[PBEsol] orthorhombic Ag5NbSn2 (Pmm2): volume per atom = 18 Å³ per atom
[PBEsol] cubic La2NiO6Ti (Fm-3m): volume per atom = 12 Å³ per atom
[MACE-MPA-0 (machine-learned potential)] monoclinic NbO5Sb (Cc), -2.4% (001) biaxial strain: volume per atom = 12 Å³ per atom
[PET-OMat-S (machine-learned potential)] tetragonal BiCuOSe (P4/nmm), at 5 GPa: volume per atom = 17 Å³ per atom
[SevenNet-l3i5 (machine-learned potential)] rutile HfO2: volume per atom = 13 Å³ per atom; vs experiment: HfO2 (P21/c): volume = 11.53 Å³/atom (diffraction)
[PBE] rhombohedral CSiTaW (R3m): volume per atom = 14 Å³ per atom
[PBE] BeSc2P2S (P-6m2), at 1.5 GPa: volume per atom = 21 Å³ per atom
[PBEsol] rhombohedral AsSb (R3m): volume per atom = 25 Å³ per atom; vs experiment: AsSb (R-3m): volume = 25.35 Å³/atom (diffraction)
[SevenNet-l3i5 (machine-learned potential)] orthorhombic PbSSeSn (Pmm2): volume per atom = 28 Å³ per atom
[LDA] trigonal HfN6Ti2W3 (P3m1): volume per atom = 10 Å³ per atom
[PBEsol] cubic NbO3Sr: volume per atom = 13 Å³ per atom; vs experiment: NbO3Sr (Pnma): volume = 13.07 Å³/atom (diffraction)
[r2SCAN] In2Ge2O7 (Fd-3m), +0.5% biaxial strain in the (110) plane: volume per atom = 11 Å³ per atom; vs experiment: unstrained In2Ge2O7 (C2/m): volume = 12.54 Å³/atom (diffraction)
[PBE+D3] orthorhombic P2Sr2Zn (Ibam): volume per atom = 25 Å³ per atom
[PBEsol] rhombohedral BiLi2NbO6 (R-3), +0.8% (0001) biaxial strain: volume per atom = 11 Å³ per atom
[r²SCAN+rVV10] trigonal BiGeS7Sb3 (P3m1): volume per atom = 24 Å³ per atom
[Stillinger-Weber (force field)] cubic Cd3HgTe4 (P-43m), at 8 GPa: volume per atom = 29 Å³ per atom
[PBEsol] tetragonal Te8TiW (P422): volume per atom = 28 Å³ per atom
[SevenNet-l3i5 (machine-learned potential)] orthorhombic N2NbTa (Imm2): volume per atom = 11 Å³ per atom
[r2SCAN] matlockite (ClFPb) (P4/nmm): volume per atom = 20 Å³ per atom; vs experiment: volume = 20.31 Å³/atom (diffraction)
[PBEsol] tetragonal Cd2MgTe3 (I-4m2): volume per atom = 34 Å³ per atom
[PBE] orthorhombic B2Ru5ScV2 (Cmmm): volume per atom = 13 Å³ per atom
[PBEsol] rhombohedral B2LaO6Sc (R-3), +0.75% [11-20] uniaxial strain: volume per atom = 12 Å³ per atom
[LDA] rhombohedral N7NbTi4Zr2 (R-3m), at 12 GPa: volume per atom = 10 Å³ per atom
[PET-OMat-S (machine-learned potential)] rhombohedral AuCuNi4Sn2 (R-3m), +1.5% (0001) biaxial strain: volume per atom = 14 Å³ per atom